First-principles data

Task: estimate the DFT (PBEsol) result for a Ga$_{Co}$ center (10-fold site) in NiCo$_2$Ge$_2$ (Pmma, orthorhombic) (on 1 of 12 sublattice sites).
Answer: substitution energy 1.0 eV

Task: estimate the BEEF-vdW result for ScRu$_3$Sn$_2$ (10$\bar{1}$0) (P$\bar{3}$m1, trigonal) (d$_{slab}$ = 7.8 Å) (remark: doubtful: it includes the strain energy of another functional's geometry).
Answer: surface energy 1.9 J/m2

Q: What does hybrid DFT (HSE06) give for CsK$_2$AsO$_4$ (100) (I$\bar{4}$2m, tetragonal) (d$_{slab}$ = 9.6 Å)?
A: The computed smallest direct gap is 4.343 eV.

Task: estimate the WC result for Au$_5$AgGa$_2$ (I4/mcm, tetragonal).
Answer: density of states within about 0.4 eV of the Fermi level 0.258 states/eV per atom

Task: estimate the GAM result for NiAu$_2$Sn$_4$ (001) (C2/m, monoclinic) (d$_{slab}$ = 11.5 Å).
Answer: density of states within about 0.2 eV of the Fermi level 0.445 states/eV per atom

Task: estimate the DFT (LDA) result for the (11-20) surface of CaGeO3 (R-3) (7.7 Å film).
Answer: electron affinity 3.3 eV

Task: estimate the OFR2 result for Ca$_2$NiZn$_7$ (P$\bar{4}$m2, tetragonal) (remark: doubtful).
Answer: density of states within about 0.4 eV of the Fermi level 0.458 states/eV per atom

Q: What does MS1 give for InAl4P4As (Imm2) (remark: doubtful: it includes the strain energy of another functional's geometry)?
A: The formation energy is -0.6 eV/atom.

Task: estimate the DFT (PBEsol) result for the (100) surface of TiNbGe (P4/nmm) (10.8 Å film).
Answer: work function 4.0 eV

Q: What does LDA+U+SOC give for Cu$_2$MnSiS$_4$ (I$\bar{4}$2m, tetragonal)?
A: The largest spin moment on one atom is 4.485 μB and the largest orbital moment on one atom, in size is 0.004 μB.
Experiment gives Cu2MnSiS4 (Pmn21) an ordered moment of 4.1 μB (for Mn, give or take 0.1, at 2 K, by neutron diffraction, on a powder).

Task: estimate the hybrid DFT (HSE06) result for a V$_{Mg}^{0}$ center (site 2 of 3) in Mg$_3$CdZn$_2$S$_6$ (R3m, rhombohedral) (48-atom supercell, elemental reference states) (remark: doubtful: it includes the strain energy of another functional's geometry).
Answer: formation energy 6.4 eV

Q: What does DFT (LDA) give for Mg$_2$ZnS$_2$Se (Cmc2$_1$, orthorhombic)?
A: The formation energy is -1.2 eV/atom.

Task: estimate the optB88-vdW result for a Rh$_{i}^{0}$ center in Ca$_2$TiRh$_4$As$_3$ (P$\bar{4}$m2, tetragonal) (simulation box of 30 atoms).
Answer: density of states within about 0.4 eV of the Fermi level 0.584 states/eV per atom

Task: estimate the AM05 result for a V$_{K}^{0}$ center in KB$_2$TaO$_6$ (Pmn2$_1$, orthorhombic) (40-atom supercell, elemental reference states) (remark: doubtful: it includes the strain energy of another functional's geometry).
Answer: formation energy 4.8 eV

Task: estimate the HSEsol result for MgZn$_2$S$_2$Se (100) (Imm2, orthorhombic) (d$_{slab}$ = 11.7 Å) (remark: doubtful: it includes the strain energy of another functional's geometry).
Answer: surface energy 0.5 J/m2

Task: estimate the DFT (PBEsol) result for Ba$_2$AgZn$_4$Al$_3$ (P$\bar{4}$m2, tetragonal).
Answer: density of states within about 0.4 eV of the Fermi level 0.535 states/eV per atom

Task: estimate the SCAN+rVV10 result for a Cd$_{In}$ center in Cr$_2$InSe$_4$ (I4$_1$/amd, tetragonal) (on 1 of 4 sublattice sites).
Answer: density of states within about 0.4 eV of the Fermi level 0.293 states/eV per atom, spin polarisation near the Fermi level 50.36 %, net spin moment of the cell 25.83 μB and largest spin moment on one atom 3.278 μB

Task: estimate the DFT (PBEsol) result for a Cd$_{Hg}$ center (site 4 of 4) in ordered HgS$_{0.25}$Te$_{0.75}$ (R3m, rhombohedral) (on 1 of 16 sublattice sites).
Answer: computed gap between filled and empty levels 0.000 eV

Task: estimate the DFT (r2SCAN) result for the (100) surface of GdCuGa3 (I4mm) (4.1 Å film).
Answer: computed band gap 0.0 eV

Task: estimate the HSE12s result for LaRh$_2$Si$_2$N (100) (I4/mmm, tetragonal) (d$_{slab}$ = 4.0 Å).
Answer: density of states within about 0.2 eV of the Fermi level 0.454 states/eV per atom

Task: estimate the SOGGA result for NaMg$_2$AlSe$_4$ (I$\bar{4}$2m, tetragonal) (remark: doubtful: it includes the strain energy of another functional's geometry).
Answer: formation energy -1.0 eV/atom

Q: What does SevenNet-0 (machine-learned potential) give for Rh$_4$Co (110) (I4/m, tetragonal) (d$_{slab}$ = 4.2 Å)?
A: The surface energy is 2.1 J/m2.

Task: estimate the rVV10 result for Nb2CSTe (P3m1).
Answer: computed band gap 0.0 eV

Task: estimate the DFT (r2SCAN) result for the (101) surface of La3Ti2N6 (I4/mmm) (3.9 Å film).
Answer: density of states within about 0.2 eV of the Fermi level 0.639 states/eV per atom

Q: What does DFT (PBEsol) give for ordered Cd$_{0.25}$Zn$_{0.75}$Te (11$\bar{2}$0) (R3m, rhombohedral) (d$_{slab}$ = 4.4 Å)?
A: The surface energy is 0.2 J/m2.

Q: What does HISS give for NbW (Fd-3m)?
A: The computed band gap is 0.0 eV.

Task: estimate the DFT (r2SCAN) result for an Al$_{Cu}^{0}$ center in AgCuAl$_6$ (Fm$\bar{3}$m, cubic) (simulation box of 32 atoms).
Answer: density of states within about 0.4 eV of the Fermi level 0.377 states/eV per atom

Task: estimate the HISS result for a Bi$_{Te}$ center in Ga$_2$Se$_2$Te (I4$_1$md, tetragonal) (on 1 of 6 sublattice sites).
Answer: computed widest gap near the Fermi level 1.561 eV, computed gap between filled and empty levels 1.561 eV, net spin moment of the cell 1 μB and largest spin moment on one atom 0.372 μB

Task: estimate the OFR2 result for Y$_3$AlC$_3$ (Pmma, orthorhombic).
Answer: density of states within about 0.4 eV of the Fermi level 0.311 states/eV per atom

Q: What does DFT (PBEsol) give for Hf$_3$Co$_2$Ni$_2$Si$_5$ (Pmm2, orthorhombic)?
A: The density of states within about 0.4 eV of the Fermi level is 0.587 states/eV per atom.

Q: What does HISS give for KInSbH (11$\bar{2}$0) (R3m, rhombohedral) (d$_{slab}$ = 9.1 Å)?
A: The computed smallest direct gap is 1.925 eV.

Q: What does MS2 give for In$_6$Al$_2$Sb$_3$P$_3$As$_2$ (Cm, monoclinic) (remark: doubtful: it includes the strain energy of another functional's geometry)?
A: The formation energy is -0.2 eV/atom.